First-principles data

Q: What does LDA give for CuTl5Se8 (space group P-42m)?
A: The formation energy is -0.16 eV/atom.

Q: What does SevenNet-l3i5 (machine-learned potential) give for YC$_6$ (space group Pm$\bar{3}$m)?
A: The lowest optical phonon at the zone centre (negative if imaginary) is -541.2 cm⁻¹.

Task: estimate the MACE-MPA-0 (machine-learned potential) result for PdPtSe$_2$ (space group P$\bar{3}$m1).
Answer: volume 19.4 Å³/atom

Task: estimate the PBE result for Cs$_3$TiF$_7$ (space group P4/mbm) (remark: doubtful).
Answer: hole mass (harmonic mean over directions) 3.400 m_e

Q: What does PET-OMAD-S (machine-learned potential) give for SnSi$_3$O$_8$ (space group P2/m)?
A: The volume is 8.9 Å³/atom.

Task: estimate the PBE result for V$_6$SnSb (space group Pm$\bar{3}$) (+1% biaxial strain in the (110) plane).
Answer: density 7.417 g/cm³, mean distance to the nearest neighbour 2.517 Å, shortest distance from V to its first shell of neighbours 2.408 Å, longest distance from V to its first shell of neighbours 3.072 Å and strain normal to the (110) plane -1.052 %

Q: What does PBE give for MoAl$_2$ (space group P4/mmm) (+1.5% biaxial strain in the (001) plane, other dimensions held)?
A: The mean distance to the nearest neighbour is 2.696 Å, the shortest distance from Mo to its first shell of neighbours is 2.696 Å and the longest distance from Mo to its first shell of neighbours is 2.760 Å.

Task: estimate the PBE0 result for macedonite (lead(II) titanate) (-0.75% biaxial strain in the (100) plane).
Answer: calculated smallest direct gap 4.207 eV

Task: estimate the GFN1-xTB (tight binding) result for SnGe3 (space group R3m) (+1% biaxial strain in the (0001) plane).
Answer: energy relative to the unstrained cell 1.904 meV/atom and mean in-plane stress, positive in tension 1.142 GPa

Task: estimate the PBEsol result for Zr$_3$Nb$_3$CN$_5$ (space group Cm) (on the lattice of Ta3Nb3CN5).
Answer: density of states within about 0.4 eV of the Fermi level 0.345 states/eV per atom

Q: What does MACE-MPA-0 (machine-learned potential) give for hafnium germanate (space group P4/nbm)?
A: The formation energy is -2.73 eV/atom.

Q: What does PBEsol give for a two-dimensional crystal of InSbSTe$_2$ (on the lattice of BiSbSTe2)?
A: The calculated band gap is 0.32 eV.

Task: estimate the PBE result for YPd$_2$Si$_2$ (space group I4/mmm).
Answer: density of states within about 0.2 eV of the Fermi level 0.499 states/eV per atom

Task: estimate the PBE result for MgCdSn$_2$O$_4$ (space group Pm).
Answer: hole mass (harmonic mean over directions) 1.144 m_e

Q: What does PBE give for In$_4$NPAs$_2$ (space group R3m)?
A: The volume is 25.2 Å³/atom.

Task: estimate the SCAN result for GaAl$_2$As$_3$ (space group Cmcm).
Answer: density of states within about 0.4 eV of the Fermi level 0.305 states/eV per atom

Q: What does Stillinger-Weber (force field) give for wurtzite CdTe (space group P63mc)?
A: The bulk modulus is 43 GPa.
As measured, CdTe (zincblende, F-43m) has a bulk modulus of 42 GPa (powder, high-pressure XRD).

Task: estimate the rev-vdW-DF2 result for KNaCl$_2$ (space group P$\bar{3}$m1).
Answer: volume 26.3 Å³/atom

Q: What does PET-OMat-S (machine-learned potential) give for Pt$_3$NiGe$_2$Si$_2$ (space group Pm)?
A: The formation energy is -0.53 eV/atom.

Q: What does r2SCAN give for zinc-blende indium mononitride (-4.5% biaxial strain in the (001) plane)?
A: The calculated band gap is 0.00 eV.
Measurements on unstrained InN (zincblende, F-43m) find a band gap of 0.61 eV (direct).

Task: estimate the LDA result for Ir2CoNi5Si8 (space group Pm) (-1% uniaxial strain along [010]).
Answer: density of states within about 0.4 eV of the Fermi level 0.329 states/eV per atom

Task: estimate the PBEsol result for CuCoNi$_2$Al$_4$ (space group Pmmm) (+2% uniaxial strain along [010], other dimensions held).
Answer: calculated band gap 0.00 eV

Task: estimate the vdW-DF-cx result for LaYAl$_2$O$_6$ (space group R32) (remark: doubtful).
Answer: hole mass (harmonic mean over directions) 1.019 m_e

Task: estimate the HSE06 result for MgZnO$_2$ (space group C2/m).
Answer: calculated band gap 4.07 eV
When Mg0.5Zn0.5O (alloy) is measured, the band gap is 4.5 eV (film).